[PBEsol+D3] SrCu3 (R-3m) (remark: doubtful: it includes the strain energy of another functional's geometry): enthalpy of formation = 0.1 eV per atom
[DFT-LDA] Ti3Cu2Al4 (C2/m), (001) slab, 6.8 Å thick layer: WF = 4.4 eV
[MACE-MPA-0 (machine-learned potential)] NbW2 (P-3m1): atomic volume = 17 Å^3/atom
[DFT (PBEsol)] ordered ZnS0.125Se0.875 (R3m), neutral S-on-Se antisite defect (site 7 of 7), 48-atom supercell, elemental reference states: E_f = -0.3 eV
[BEEF-vdW] HfFeNiSi2 (I-4m2), (100) slab, 7.4 Å thick layer: total magnetic moment per atom = 0.1 μ_B/atom
[r2SCAN meta-GGA] Ti3Ta3V2C4 (P3m1): mean density of states in a window of roughly ±0.4 eV centred on E_F = 0.544 states/eV per atom, spin polarization near the Fermi level = 23.38 %, maximum spin magnetic moment on a single atom = 1.950 μ_B
[r2SCAN+D3(BJ)] HfZr4NbN6 (P3m1), O substituting for N (site 5 of 6), 1 in 18: substitutional energy = -1.4 eV
[WC] face-centered cubic Pt: mean density of states in a window of roughly ±0.2 eV centred on E_F = 1.847 states/eV per atom, mean magnitude of the group velocity on the Fermi surface = 4.151 10⁵ m/s
[DFT (PBEsol)] ordered K1.25Li0.75O (P-43m): ω_max(Γ) of the simulation cell = 394.2 1/cm
[MACE-MPA-0 (machine-learned potential)] MgRh2Pt (P4/mmm), Ca replacing Mg, 1 of 8 replaced: substitutional energy = 0.6 eV
[DFT (PBEsol)] VNiGa (P-6m2), Si replacing Ga, 1 of 12 replaced: mean density of states in a window of roughly ±0.4 eV centred on E_F = 1.000 states/eV per atom
[HSE06 hybrid DFT] LaPdSi (I41md), Gd substituting for La, 25% Gd: mean density of states in a window of roughly ±0.4 eV centred on E_F = 0.482 states/eV per atom, spin polarization near the Fermi level = 2.36 %, total spin magnetic moment of the cell = 7.205 μ_B, maximum spin magnetic moment on a single atom = 7.138 μ_B
[DFT (PBEsol)] MgHf2C (R3m) (remark: without LO-TO splitting): highest-frequency Γ mode without LO–TO splitting = 611 1/cm
[r2SCAN meta-GGA] In6PAs2Sb3 (P3m1), N substituting for P, 1 in 4: lattice parameter along the a axis = 4.431 Å, cell parameter along the c axis = 21.73 Å, average of the 4 shortest interatomic distances from the doping site = 2.324 Å, change in cell volume per atom = -1.746 %
[HISS] Sr2MgBi2 (Cmc21), (110) surface, 14.1 Å film: calculated band gap = 1.0 eV
[DFT (PBEsol)] NpAs2 (P4/nmm), neutral Np self-interstitial, cell size N_atoms = 24: mean density of states in a window of roughly ±0.4 eV centred on E_F = 1.852 states/eV per atom, spin polarization near the Fermi level = 61.63 %, maximum spin magnetic moment on a single atom = 2.949 μ_B
[PET-MAD-S 1.6 (machine-learned potential)] MgHg2SeTe2 (Cm): enthalpy of formation = -0.5 eV per atom
[PBEsol+D3] Cu3PSe4 (P-43m), I substituting for Se, 1 in 16: mean density of states in a window of roughly ±0.4 eV centred on E_F = 0.414 states/eV per atom
[HISS] InAu2Sb (R-3m), (11-20) slab, 10.4 Å thick layer: calculated band gap = 0.0 eV
[DFT-LDA] KTiPSe5 (C2/m), (001) surface, 13.1 Å film: IP = 5.6 eV
[DFT-LDA] CrAlF6 (R-3), (11-20) slab, 7.4 Å thick layer (remark: doubtful: it includes the strain energy of another functional's geometry): γ_surf = 1.2 J m-2
[HSE06 hybrid DFT] Tl2RuCl2Br4 (C2/m), (110) slab, 17.0 Å thick layer: calculated band gap = 1.2 eV
[mBEEF] As2Sb2TeSe2 (Pm) (remark: doubtful: it includes the strain energy of another functional's geometry): formation energy referenced to the R-3m phases of As2Sb2Te3 and As2Sb2Se3 = 10.20 meV per atom
[HSE06 hybrid DFT] Fe3Sn (P63/mmc), Mn substituting for Sn, 1 in 6: mean density of states in a window of roughly ±0.4 eV centred on E_F = 0.304 states/eV per atom, spin polarization near the Fermi level = -26.46 %
[r2SCAN meta-GGA] SrGa2B2O7 (R32), Ge replacing Ga, 25% Ge substitution (remark: doubtful): total spin magnetic moment of the cell = 0.440 μ_B, maximum spin magnetic moment on a single atom = 0.077 μ_B
[r2SCAN meta-GGA] MoP, (110) slab, ~8 Å thick, outermost P replaced by As: mean density of states in a window of roughly ±0.2 eV centred on E_F = 0.756 states/eV per atom
[DD-r2SCANH] 4H-SnS2, Li replacing Sn, 1 of 8 replaced: calculated largest gap near E_F = 0.675 eV, total spin magnetic moment of the cell = 3 μ_B, maximum spin magnetic moment on a single atom = 0.326 μ_B; vs lab value: undoped SnS2 (4-layer polytype, P63mc): band gap 2.22 eV (optical absorption)
[DFT (PBEsol)] Zr3RuZn2 (P-3m1), (10-10) slab, 4.0 Å thick layer: WF = 3.9 eV
[HSE12s] Hf2RuSi2 (P4/mbm), (100) slab, 9.4 Å thick layer: mean density of states in a window of roughly ±0.2 eV centred on E_F = 0.467 states/eV per atom
[r2SCAN meta-GGA] ordered Hf0.75Zr0.25N (R3m), neutral Zr vacancy, cell size N_atoms = 32: mean density of states in a window of roughly ±0.4 eV centred on E_F = 0.293 states/eV per atom
[r2SCAN meta-GGA] PtAu4Ag4 (I4/mmm), (110) slab, 12.1 Å thick layer: γ_surf = 1.0 J m-2
[r2SCAN meta-GGA] IrRh8 (I4/mmm), (001) slab, 7.6 Å thick layer: γ_surf = 2.8 J m-2